Calculated properties

When unstrained GeS (Pnma) is measured, the volume is 20.54 Å³/atom (diffraction).
Q: What does GGA-PBEsol give for germanium monosulfide (R3m) (uniaxially strained by +1% along [0001])?
A: The mean atomic volume is 19.4 Å3/atom.

Experiment gives CuInO2 (3-layer polytype, R-3m) a highest zone-centre phonon of 678 cm⁻¹ (powder, Raman).
Q: What does GGA-PBEsol give for 2H-CuInO2 (P63/mmc) (remark: without LO-TO splitting)?
A: The highest optical phonon frequency at Γ is 710 cm-1.

Q: What does PET-OMat-S (machine-learned potential) give for CdZn2S2Te (P3m1) (-0.5% biaxial strain in the (11-20) plane)?
A: The strain energy per atom is 0.348 meV per atom and the mean in-plane normal stress in the tension-positive convention is -0.452 GPa.

Task: estimate the r²SCAN result for Mg2Al5 (I4/mmm) (+2.4% uniaxial strain along [110]).
Answer: density of states within about 0.2 eV of the Fermi energy 0.364 states/eV per atom

Task: estimate the GGA-PBEsol result for Al2GaInO6 (Cm) (under biaxial strain of +1.5% in the (100) plane).
Answer: calculated smallest direct gap 2.841 eV

Experimentally, unstrained TiO2 (rutile, P42/mnm) has a band gap of 3.0 eV (direct).
Q: What does GFN1-xTB (tight binding) give for rutile TiO2 (P42/mnm) (+0.5% biaxial strain in the (001) plane)?
A: The calculated energy gap is 1.50 eV.

Task: estimate the RPBE result for a freestanding sheet of Cl6FeRu (remark: doubtful).
Answer: maximum site-projected spin moment 3.703 μB

Q: What does PET-MAD-S 1.6 (machine-learned potential) give for lithium niobate (P21/c) (uniaxially strained by -3% along [010])?
A: The strain energy per atom is 3.063 meV per atom and the σ_uniaxial (tensile > 0) is -2.677 GPa.

When MgCr2O4 (I41/amd) is measured, the volume is 10.31 Å³/atom (diffraction).
Q: What does GGA-PBE give for magnesium chromite (I41/amd)?
A: The mean atomic volume is 10.5 Å3/atom.

Q: What does GGA-PBEsol give for beta-NaS (P63/mmc) (+3% biaxial strain in the (11-20) plane, other dimensions held)?
A: The softest optical mode frequency at q = 0 (negative if unstable) is 54.99 cm-1.

Q: What does GGA-PBEsol give for As6Ca5Ga2 (Pbam) (ε_biax = +2.4% in the (100) plane, all other strains zero)?
A: The calculated energy gap is 0.00 eV.

Task: estimate the GGA-PBEsol result for NbSi6Ta2 (C222).
Answer: mean atomic volume 14.4 Å3/atom

Q: What does GGA-PBE give for Ba2O9SrZr3 (Cmmm) (remark: doubtful: it includes the strain energy of another functional's geometry)?
A: The E_f is -3.27 eV/atom.

Task: estimate the GGA-PBEsol result for Al3Nb2Ti3 (P63/mcm).
Answer: lattice parameter a 7.785 Å, cell length c 5.165 Å, crystallographic density Dx 5.027 g cm⁻³, avg. NN distance rNN 2.650 Å, shortest Ti nearest-neighbour distance 2.673 Å and longest Ti–neighbour distance in the first coordination sphere 3.289 Å

Task: estimate the GFN1-xTB (tight binding) result for GeHfN8Si4 (R3m) (under biaxial strain of -3% in the (10-10) plane).
Answer: mean atomic volume 9.2 Å3/atom

Task: estimate the PW91 result for a freestanding sheet of MoSSe (using the GeSSe cell parameters) (remark: doubtful).
Answer: vacuum work function 5.39 eV

Q: What does HSE06@PBE give for a sheet of ZrMo2O8?
A: The calculated smallest direct gap is 5.171 eV.

Q: What does GW (G0W0@PBE) give for ordered Sn0.25Si0.75C (P-43m) (12 GPa)?
A: The calculated energy gap is 2.51 eV.

Task: estimate the LDA result for ScAlCO (R-3m).
Answer: E_f -1.91 eV/atom

Experiment gives unstrained InTe (Fm-3m) a volume of 29.22 Å³/atom (diffraction).
Q: What does LDA give for NaCl-type indium monotelluride (under biaxial strain of -0.5% in the (001) plane)?
A: The mean atomic volume is 27.9 Å3/atom.

Task: estimate the GGA-PBE result for N4NbSc2Ta (P3m1) (2.5 GPa).
Answer: mean atomic volume 10.9 Å3/atom

Q: What does TPSS give for ordered Ta0.5Nb0.5N (P-6m2)?
A: The density of states within about 0.2 eV of the Fermi energy is 0.067 states/eV per atom.

Experimentally, Cs2NaInCl6 (Fm-3m) has a = 10.53 Å (cubic double perovskite, 300 K, powder X-ray diffraction refinement).
Q: What does GGA-PBEsol give for cesium sodium indium chloride (Fm-3m)?
A: The lattice parameter a is 10.48 Å, the crystallographic density Dx is 3.555 g cm⁻³ and the avg. NN distance rNN is 2.773 Å.

Task: estimate the GGA-PBE result for RbCs4F3Br2 (P4/mmm).
Answer: electron band mass 0.45 m_0